- c-hafnia: hybrid DFT (HSE06) calculated band gap 5.4 eV [measured: HfO2 (P21/c): band gap = 5.9 eV]
- In4BAs2PSb2 [Cm]: hybrid DFT (HSE06) calculated band gap 0.4 eV
- Li4NI [P4/nmm]: HSE06+D3 calculated band gap 1.2 eV
- KLiO [Cmce], +1.5% shear strain between [100] and [010]: LDA (VWN) calculated band gap 2.5 eV
- ordered Mg0.5Cd0.5S [R3m], +1% uniaxial strain along [0001]: evGW0@r²SCAN calculated band gap 3.4 eV
- Sc6As2PSe3 [C2/m], -1.2% uniaxial strain along [100]: DFT (r2SCAN) calculated band gap 0.0 eV
- ScIn2N3 [P-3m1], -2.25% biaxial strain in the (0001) plane, other dimensions held: DFT (LDA) calculated band gap 1.3 eV
- MgAgAl [Imma]: hybrid DFT (HSE06) calculated band gap 0.0 eV
- HfSnO4 [Cmmm], +1% biaxial strain in the (001) plane, other dimensions held: hybrid DFT (HSE06) calculated band gap 4.0 eV
- SrInP [P3m1], on the lattice of SrInAs: hybrid DFT (HSE06) calculated band gap 0.8 eV
- Sr3FeNb2O9 [P-3m1]: DFT-PBEsol calculated band gap 0.0 eV
- c-boron nitride: hybrid DFT (HSE06) calculated band gap 5.8 eV [measured: band gap = 6.4 eV (zincblende, 300 K, indirect)]
- cubic AuCaBi: r²SCAN+D3(BJ)-ATM calculated band gap 0.0 eV
- ordered Ga0.25Al0.75P0.25As0.75 [Pmm2]: HISS calculated band gap 2.3 eV
- AuCu5Ga2 [I4/mmm]: DFT (r2SCAN) calculated band gap 0.0 eV
- Lu2O2Te [P-3m1], +1% biaxial strain in the (10-10) plane, other dimensions held: DD-RSH-CAM+SOC calculated band gap 0.9 eV
- CdZn3S4 [P-43m]: DFT (r2SCAN) calculated band gap 2.3 eV [measured: Cd0.25Zn0.75S (alloy, P63mc): band gap = 3.2 eV (film, optical absorption)]
- ordered Ga0.5Al0.5N [R3m], +2% biaxial strain in the (10-10) plane: hybrid DFT (HSE06) calculated band gap 3.5 eV
- zinc-blende CdS [F-43m], +0.5% biaxial strain in the (110) plane: DD-PBE0 calculated band gap 2.1 eV [measured: unstrained CdS (sphalerite, F-43m): band gap = 2.42 eV (298 K)]
- CaLaPdAg [Amm2]: hybrid DFT (HSE06) calculated band gap 0.0 eV
- LiScC [F-43m], -2% uniaxial strain along [111]: PBE0 calculated band gap 2.3 eV
- ordered Cd0.25Hg0.75O [Pm], -2% biaxial strain in the (010) plane: HSE06+D3(BJ) calculated band gap 1.6 eV
- BaHgSbH [P4/nmm]: mBEEF calculated band gap 0.0 eV
- strontium stannate (SrSnO3) [Imma], +0.75% shear strain between [010] and [100]: DD-RSH-CAM calculated band gap 4.9 eV [measured: unstrained SrSnO3 (Pnma): optical gap = 4.1 eV (roughly, an indirect gap, at an unstated temperature)]
- Nb2CdCl6 [C2/m]: HSE06+D3(BJ) calculated band gap 0.0 eV
- Ti3GeO8 [P-4m2]: evGW0@r²SCAN calculated band gap 6.9 eV
- Fr3At2IBr3Cl3 [Cm]: hybrid DFT (HSE06) calculated band gap 2.9 eV
- BaPdAgSnGe [Imm2]: HSEsol calculated band gap 0.0 eV
- NbOBr2I [C2/m]: rVV10 calculated band gap 0.8 eV
- ScAg3As2O8 [C2/m], +2% uniaxial strain along [010]: hybrid DFT (HSE06) calculated band gap 2.6 eV
- Al2B4N5As [R3]: B3PW91 calculated band gap 4.8 eV
- FePt2Ni [P4/mmm], -0.5% biaxial strain in the (001) plane: hybrid DFT (HSE06) calculated band gap 0.0 eV